- hexagonal rhenium iridium boride (ReIrB2) (space group #187), ISPIN = 1: r²SCAN formation energy -0.26 eV per atom
- orthorhombic lanthanum aluminum tungsten nitride (La2AlWN5) (space group #46): r²SCAN V/N 13.6 Å^3/atom
- rhombohedral calcium zirconium oxide (CaZrO) (space group #160): r²SCAN formation energy -2.09 eV per atom
- hexagonal bismuth aluminum telluride (BiAl3Te6) (space group #177): r2SCAN+rVV10 mass per unit volume 4.01 g/cm3, energy relative to the most stable decomposition products 52 meV atom⁻¹, cohesive energy of the solid 3.29 eV per atom
- orthorhombic hafnium aluminum phosphide (Hf6AlP2) (space group #62): r2SCAN+rVV10 mass per unit volume 11.49 g/cm3, energy relative to the most stable decomposition products 100 meV atom⁻¹, cohesive energy of the solid 6.44 eV per atom, electronic density of states at the Fermi level N(EF) 0.68 per eV per atom
- monoclinic Ge2B2O7 (space group #12): r²SCAN net magnetization 0.00 μB per atom
- hexagonal AgBr (silver monobromide) (space group #194): HSE06 computed lowest direct bandgap 1.96 eV, bandgap calculated with spin–orbit coupling (SOC) 1.88 eV; vs experiment: AgBr (Fm-3m): band gap 2.68 eV (4.2 K, analysis of the indirect optical absorption edge); AgBr (phase not stated): smallest direct gap 4.44 eV (4.2 K, exciton peak plus binding energy, optical absorption)
- Pa (space group Pm-3n): r²SCAN net magnetization 0.00 μB per atom
- orthorhombic strontium calcium molybdenum oxide (SrCaMoO5) (space group #19): r²SCAN formation energy -2.83 eV per atom
- MgSn2VO6 (space group R-3): DFT (HSE06) HSE06 starting-point band gap for G0W0 1.07 eV
- rhombohedral lutetium gallium oxide (LuGa3O6) (space group #166): r²SCAN computed lowest direct bandgap 2.16 eV
- NbMnAuSnSi (space group Cmc21): r²SCAN mass per unit volume 8.97 g/cm3, energy relative to the most stable decomposition products 170 meV atom⁻¹, cohesive energy of the solid 4.45 eV per atom, electronic density of states at the Fermi level N(EF) 0.26 per eV per atom
- tetragonal LiMnO2 (lithium manganese dioxide) (space group #122), (100) surface plane: r²SCAN (remark: perhaps lowered by a distortion) surface energy γ 0.45 J m⁻²
- tetragonal Al2SiO5 (space group #136): HSE06 computed VBM–CBM gap 5.10 eV; vs experiment: Al2SiO5 (Pnma): band gap 9.1 eV (single crystal, XPS valence edge plus core-level electron energy loss onset)
- tetragonal Th4In2FeCoAs2O10 (space group #115): r²SCAN formation energy -2.79 eV per atom
- rhombohedral Ni-Ir compound Ni6Ir (space group #148), ISPIN = 1: r²SCAN computed VBM–CBM gap 0.00 eV
- triclinic bismuth copper vanadium oxide (BiCuVO6) (space group #2): r2SCAN+rVV10 mass per unit volume 6.30 g/cm3, energy relative to the most stable decomposition products 83 meV atom⁻¹, cohesive energy of the solid 4.74 eV per atom
- rhombohedral Na9Fe4Mo5O28P (space group #160): r2SCAN+U modulus of rigidity (G) 28 GPa, elastic modulus (E) 74 GPa
- tetragonal Fe-Co-Ga compound FeCo4Ga3 (space group #123), (104) surface plane: r²SCAN E_vac − EF 4.70 eV
- monoclinic copper cobalt fluoride (CuCoF3) (space group #12): r2SCAN+U mass per unit volume 5.19 g/cm3, energy relative to the most stable decomposition products 195 meV atom⁻¹
- Ti7TaC8 (space group Fm-3m): r²SCAN V/N 10.3 Å^3/atom
- monoclinic calcium manganese aluminum oxide (CaMnAl2O6) (space group #14): r2SCAN+U V/N 9.8 Å^3/atom
- monoclinic gallium tantalum oxide (GaTa5O14) (space group #13), ISPIN = 1: r²SCAN mass per unit volume 8.59 g/cm3, cohesive energy of the solid 7.07 eV per atom
- half-Heusler BiMgLi: AFQMC on cohesion (with the RPA's size correction) AFQMC cohesive energy 2.52 eV per atom, correlation fraction of the cohesive energy (E_coh^corr/E_coh) 47 %
- monoclinic Li8AsCl5 (space group #12): r2SCAN+rVV10 V/N 19.7 Å^3/atom
- tetragonal lanthanum cobalt silicide (LaCo9Si4) (space group #140), (100) surface plane: PBEsol E_vac − EF 3.83 eV
- RePdP2 (space group Pnma): r2SCAN+rVV10 mass per unit volume 9.45 g/cm3, energy relative to the most stable decomposition products 52 meV atom⁻¹, cohesive energy of the solid 5.30 eV per atom, electronic density of states at the Fermi level N(EF) 0.34 per eV per atom
- CuTaO3 (space group P-1): r²SCAN net magnetization 0.00 μB per atom
- cubic titanium manganese oxide (Ti3MnO) (space group #221): r²SCAN net magnetization 0.37 μB per atom
- Sc2TiMnRh2 (space group P-3m1): r²SCAN max. atomic moment 3.60 μ_B, saturation magnetisation μ_0M_s 0.32 T, Fermi-level spin polarization magnitude 30 %, ferromagnetic stabilization energy relative to the lowest competing magnetic order 106 meV per magnetic atom
- tetragonal Ni-Al compound Ni2Al3 (space group #116): r²SCAN V/N 13.3 Å^3/atom
- monoclinic KP3I4 (space group #14): r2SCAN+rVV10 formation energy -0.41 eV per atom